compound, symmetry, case, functional, result, expt.
triclinic C₁₈H₁₂AuS₁₂, "P1̄, no. 2", -, N12, electronic density of states near the Fermi level (within about 0.4 eV) 0.132 states/eV per atom, -
orthorhombic AlAgS₂, "Pna2₁, no. 33", +3% uniaxial strain along [001], r2SCAN meta-GGA, mean atomic volume 22 Å³/atom, unstrained AlAgS2 (P3m1): volume 18.14 Å³/atom (diffraction)
tetragonal ordered Cs₀.₅Na₀.₅ZnP, "P4mm, no. 99", -, DFT (PBEsol), ΔE_f -0.4 eV/atom, -
cubic GdZn₂, "Fd3̄m, no. 227", -, DFT (PBEsol), mean atomic volume 18 Å³/atom, -